Calculated properties

HSE06 predicts that a (010) slab of orthorhombic Cd3 S2 Se1 [Imm2] (12.6 Å film) has a calculated min. direct gap of 2.228 eV.

HSE06@PBE gives an isolated sheet of orthorhombic Ge2 S1 Se1 [Pmc2_1] (1 layer) a calculated min. direct gap of 1.927 eV. In experiments on bulk Ge2 S1 Se1 (alloy, Pnma), the smallest direct gap is 1.38 eV (polarised absorption and photoreflectance).

PBEsol gives a (10-10) slab of wurtzite CdTe (4.0 Å film) a calculated min. direct gap of 1.776 eV. As measured, CdTe (P63mc) has a band gap of 1.47 eV (film, UV-Vis absorption).

PBE predicts that a (001) slab of monoclinic In1 O3 Sc1 [C2/m] (6.6 Å film) has a calculated min. direct gap of 2.690 eV.

PBEsol predicts that monoclinic Cd1 O3 Sn1 [C2/m] has a calculated min. direct gap of 0.804 eV. When Cd1 O3 Sn1 (Pnma) is measured, the band gap is 3.0 eV (powder).

r2SCAN predicts that the (001) surface of NaSb [P21/c] (5.5 Å film) has a calculated min. direct gap of 1.468 eV. Experiment gives bulk NaSb (P21/c) a band gap of 0.82 eV.

HSE06@PBE gives an isolated sheet of monoclinic Ge1 S1 Se1 Sn1 [Pm] (1 layer) a calculated min. direct gap of 2.044 eV.

PBEsol predicts that the (110) surface of ScInAl2N4 [Imma] (8.7 Å film) has a calculated min. direct gap of 1.470 eV.